Simulation summary

Within B3LYP, TiPtSi (F-43m) (+1% uniaxial strain along [001]) is found to have a theoretical band gap of 2.04 eV. Al$_{4}$Te$_{2}$SeS (P3m1, trigonal) (+2% uniaxial strain parallel to [1-100]) was studied in GW (G0W0@PBE), where its theoretical smallest direct gap equals 2.163 eV. Within PET-MAD-S 1.6+D3(BJ) (machine-learned potential), CaF2 (Pnma) is found to have a volume of 12.1 Å³/atom. In the lab, CaF2 (Fm-3m) shows a volume of 13.59 Å³/atom (diffraction). Within GFN1-xTB (tight binding), SnSi$_{3}$CGe$_{3}$ (Pmm2, orthorhombic) is found to have a shear modulus (Hill average) of 36.19 GPa and a Young's modulus (Hill average) of 95.47 GPa. GeHf3O8 (P2/m) was studied in HSE, where its theoretical band gap equals 4.21 eV. LaY (R3m, rhombohedral) ((0001) biaxial strain, ε = -0.5%) was studied in PET-OMAD-S (machine-learned potential), where its energy relative to the unstrained cell equals 0.241 meV/atom and its mean in-plane stress, positive in tension equals -0.228 GPa. Within MACE-MPA-0 (machine-learned potential), TiW$_{2}$NbCo$_{8}$ (R3m, rhombohedral) is found to have a lowest optical phonon at the zone centre (negative if imaginary) of 69.85 cm⁻¹. Fe2MnNi (P4/mmm) was studied in MACE-MPA-0 (machine-learned potential), where its bulk modulus equals 158 GPa. Within MACE-MPA-0 (machine-learned potential), PtNi$_{7}$Si$_{8}$ (Cm, monoclinic) (pressurized to 5 GPa) is found to have a volume of 12.2 Å³/atom. Within WC, PtCuSn$_{2}$ (P-3m1, trigonal) ((0001) biaxial strain, ε = +2%) is found to have a density of states within about 0.2 eV of the Fermi level of 0.417 states/eV per atom, a mean Fermi velocity of 8.654 10⁵ m/s, an energy relative to the unstrained cell of 8.152 meV/atom and a mean in-plane stress, positive in tension of 3.136 GPa. Within HSE06@PBE, Sr$_{2}$HfSnO$_{6}$ (P4/mmm, tetragonal) is found to have a theoretical band gap of 4.02 eV. Within GGA-PBE, NiAs-type chromium(II) selenide (remark: not the ground state) is found to have a formation energy of -0.30 eV/atom. Within GGA-PBE, Sc$_{4}$AlGaN$_{6}$ (C2, monoclinic) is found to have a static dielectric constant of 51.0. K$_{6}$NI$_{3}$ (Fm-3m, cubic) was studied in PBEsol+D3, where its volume equals 40.5 Å³/atom. Within MACE-MPA-0+D3(BJ) (machine-learned potential), SnMoS4 (P-6m2) is found to have a formation energy of -0.53 eV/atom. Within PBE+D3(BJ), ZrCl3 (P63/mcm) (-3.6% biaxial strain in the (10-10) plane) is found to have an energy relative to the unstrained cell of 15.89 meV/atom and a mean in-plane stress, positive in tension of -2.741 GPa.